Computed values

1. Zr2SSeTe2 [P3m1], +1% uniaxial strain along [11-20], other dimensions held: r²SCAN+D3(BJ) (remark: without LO-TO splitting) highest-frequency Γ mode without LO–TO splitting 288 cm-1
2. Cd2Mg3ZnO6 [P1, #1]: r²SCAN (remark: without LO-TO splitting) highest-frequency Γ mode without LO–TO splitting 561 cm-1
3. FeIn3 [P4_2/mnm, #136]: GGA-PBEsol (remark: without LO-TO splitting) highest-frequency Γ mode without LO–TO splitting 266 cm-1
4. ordered PbGe0.2Sn0.8 [I-4m2, #119], at a pressure of 4 GPa: PET-OMat-S (machine-learned potential) (remark: without LO-TO splitting) highest-frequency Γ mode without LO–TO splitting 188 cm-1
5. rock-salt CaO [Fm-3m], -3% uniaxial strain along [110]: r²SCAN (remark: without LO-TO splitting) highest-frequency Γ mode without LO–TO splitting 320 cm-1; vs expt.: unstrained CaO (Fm-3m): highest zone-centre phonon = 295 cm⁻¹ (infrared dielectric response)
6. BaCu2Sb2 [P4/nmm, #129]: HISS (remark: without LO-TO splitting) highest-frequency Γ mode without LO–TO splitting 170 cm-1
7. Ti2AgAl3 [Cmmm], -1.5% biaxial strain in the (010) plane: HSE06 (remark: without LO-TO splitting) highest-frequency Γ mode without LO–TO splitting 358 cm-1
8. MgInAlO4 [R3m, #160], [0001] axis strained uniaxially by +3%: GGA-PBEsol (remark: without LO-TO splitting) highest-frequency Γ mode without LO–TO splitting 662 cm-1
9. Ti2AgPdGa2 [P-6m2, #187], at a pressure of 12 GPa: PET-OMAD-S (machine-learned potential) (remark: without LO-TO splitting) highest-frequency Γ mode without LO–TO splitting 304 cm-1
10. BaLa2Ir [R3m, #160]: vdW-DF-cx (remark: without LO-TO splitting) highest-frequency Γ mode without LO–TO splitting 145 cm-1
11. Mg4SSeTe2 [Amm2]: r²SCAN (remark: without LO-TO splitting) highest-frequency Γ mode without LO–TO splitting 303 cm-1
12. ThOsH6 [R-3m, #166], at a pressure of 2 GPa: PBEsol0 (remark: without LO-TO splitting) highest-frequency Γ mode without LO–TO splitting 2150 cm-1
13. 3R-MoS2 [R3m, #160]: optPBE-vdW (remark: without LO-TO splitting) highest-frequency Γ mode without LO–TO splitting 448 cm-1; vs expt.: MoS2 (P63/mmc): highest zone-centre phonon = 470 cm⁻¹ (300 K, infrared reflectivity)
14. Zn6Se5O [Pm], on the lattice of Zn6S5O: GGA-PBEsol (remark: without LO-TO splitting) highest-frequency Γ mode without LO–TO splitting 518 cm-1
15. HgZn4Se2Te3 [R3m, #160], [11-20] axis strained uniaxially by +1.2%: Stillinger-Weber (force field) (remark: without LO-TO splitting) highest-frequency Γ mode without LO–TO splitting 313 cm-1
16. ordered LaAl0.25Ga0.75 [Cm, #8], +2% (001) biaxial strain: CHGNet 0.3.0 (machine-learned potential) (remark: doubtful: it relaxed to a cell whose proportions differ from the given one's by over 8%; without LO-TO splitting) highest-frequency Γ mode without LO–TO splitting 158 cm-1
17. 3R-WS2: GFN1-xTB (tight binding) (remark: doubtful: it relaxed to a cell whose proportions differ from the given one's by over 8%; without LO-TO splitting) highest-frequency Γ mode without LO–TO splitting 445 cm-1; vs expt.: WS2 (P63/mmc): highest zone-centre phonon = 438 cm⁻¹ (at 300 K, by infrared reflectance, on a pressed pellet)
18. Ag2ThBr6 [P-31m]: HSE06+D3(BJ) (remark: without LO-TO splitting) highest-frequency Γ mode without LO–TO splitting 187 cm-1
19. SrNiF6 [R-3, #148], in the unit cell of CaNiF6: r²SCAN (remark: without LO-TO splitting) highest-frequency Γ mode without LO–TO splitting 668 cm-1
20. ordered Na0.5Li0.5O [P-6m2, #187]: HISS (remark: without LO-TO splitting) highest-frequency Γ mode without LO–TO splitting 882 cm-1
21. NaAlS2 [R3m, #160]: PET-MAD-S 1.6 (machine-learned potential) (remark: without LO-TO splitting) highest-frequency Γ mode without LO–TO splitting 456 cm-1
22. Mg6AlGe [P4/mmm, #123]: PET-OMat-S (machine-learned potential) (remark: without LO-TO splitting) highest-frequency Γ mode without LO–TO splitting 261 cm-1
23. ScInSe2 [P6_3/mmc, #194], -1% (0001) biaxial strain: HSE06 (remark: without LO-TO splitting) highest-frequency Γ mode without LO–TO splitting 308 cm-1
24. CuSi2P3 [Imm2, #44]: SOGGA (remark: without LO-TO splitting) highest-frequency Γ mode without LO–TO splitting 522 cm-1